Computed values

Calculations on ErPdGa intermetallic in No. 62 with DFT (r2SCAN) yield a bulk modulus of 109 GPa.

With DFT (r2SCAN), we obtain for Cu2GaAlS4 in I-4 a bulk modulus of 87 GPa.

Calculations on tetragonal CsN3 in I4/mcm with DFT (r2SCAN) yield a bulk modulus of 18 GPa. Experiment gives it a bulk modulus of 18 GPa.

Calculations on magnesium indium nitride (Mg3InN) in No. 221 with DFT (r2SCAN) yield a bulk modulus of 77 GPa.

With DFT (r2SCAN), we obtain for MnFe2Ga3 intermetallic in No. 12 a bulk modulus of 128 GPa.

With DFT (r2SCAN), we obtain for D022 TaNi3 in I4/mmm a bulk modulus of 244 GPa.

With DFT (r2SCAN), we obtain for AcIr2 intermetallic in No. 227 a bulk modulus of 172 GPa.

With DFT (r2SCAN), we obtain for magnesium titanium nitride (MgTiN2) in No. 141 a bulk modulus of 230 GPa.

With DFT-PBEsol, we obtain for chalcopyrite TlCuSe2 a bulk modulus of 57 GPa.

With r2SCAN+rVV10, we obtain for In5SnSb3Te in No. 1 a bulk modulus of 43 GPa.

Calculations on Er2CoAl3 intermetallic in No. 194 with DFT (r2SCAN) yield a bulk modulus of 92 GPa.

Calculations on potassium copper oxide (KCuO2) in No. 63 with r2SCAN+U yield a bulk modulus of 41 GPa.

With DFT (r2SCAN), we obtain for Th4P3S in No. 166 a bulk modulus of 117 GPa.

Calculations on hafnium platinum germanide (HfPtGe) in No. 62 (spin polarisation off) with DFT (r2SCAN) yield a bulk modulus of 190 GPa.

With DFT (r2SCAN), we obtain for hafnium gallium nitride (Hf3GaN) in No. 221 a bulk modulus of 163 GPa.

Calculations on Cu2SiS3 in No. 36 with r2SCAN+rVV10 yield a bulk modulus of 92 GPa.

Calculations on iron cobalt germanide (Fe8Co2Ge) in No. 12 with DFT (r2SCAN) yield a bulk modulus of 169 GPa.

Calculations on calcium manganese tantalum oxide (Ca2MnTaO6) in No. 11 with DFT (r2SCAN) yield a bulk modulus of 160 GPa.

Calculations on Hg3BeS4 in I-42m with r2SCAN+rVV10 yield a bulk modulus of 70 GPa.

Calculations on Al2SiSe in No. 122 with DFT (r2SCAN) yield a bulk modulus of 66 GPa.

Calculations on BiMnO(AsO4) in P-1 with r2SCAN+U yield a bulk modulus of 61 GPa.

With DFT (r2SCAN), we obtain for Cu2MnGeTe4 in I-42m a bulk modulus of 51 GPa.

With DFT (r2SCAN), we obtain for Ba2PaBi3 in Fddd a bulk modulus of 38 GPa.

With DFT (r2SCAN), we obtain for AgAsO2 in No. 4 a bulk modulus of 50 GPa.

Calculations on mercury cadmium telluride (Hg2CdTe3) in No. 9 with r2SCAN+rVV10 yield a bulk modulus of 43 GPa.

Calculations on Ho5Ni2Bi intermetallic in No. 140 with DFT (r2SCAN) yield a bulk modulus of 65 GPa.

Calculations on strontium zirconium nickel arsenide (SrZrNi2As2) in No. 164 with r2SCAN+rVV10 yield a bulk modulus of 108 GPa.

With DFT (r2SCAN), we obtain for matlockite-type SrClF a bulk modulus of 54 GPa. In experiments on it, the bulk modulus is 61 GPa.

Calculations on gallium vanadium oxide (GaV3O9) in No. 15 with r2SCAN+U+rVV10 yield a bulk modulus of 43 GPa.

Calculations on CuAs2O6 in C2/m with r2SCAN+U+rVV10 yield a bulk modulus of 171 GPa.

With DFT (r2SCAN), we obtain for perovskite KMgF3 in No. 221 a bulk modulus of 78 GPa. Experiment gives KMgF3 (Pm-3m) a bulk modulus of 71.2 GPa (cubic perovskite, high-pressure synchrotron powder x-ray diffraction).

Calculations on copper aluminum telluride (CuAlTe2) in No. 122 with DFT (r2SCAN) yield a bulk modulus of 56 GPa.